Calculated properties

skutterudite cobalt triphosphide by revPBE => elastic constant C33 305 GPa, elastic constant C44 110 GPa, elastic constant C66 110 GPa
tetragonal BaTiO3 (P4mm) by vdW-DF3-opt2 => lattice constant a 3.975 Å, lattice constant c 4.066 Å [experiment: a = 3.995, c = 4.033 Å (tetragonal perovskite, powder, XRD Rietveld refinement)]
chalcostibite copper antimony disulphide by HSE06 => lattice constant a 6.067 Å, lattice constant b 3.806 Å, lattice constant c 14.584 Å [experiment: a = 6.018, b = 3.796, c = 14.495 Å (diffraction, on the paper's own axes)]
orthorhombic lithium indium disulfide, on the r2SCAN structure by G₀W₀@r2SCAN => calculated least direct gap 3.94 eV [experiment: band gap 3.56 eV (295 K, optical transmittance)]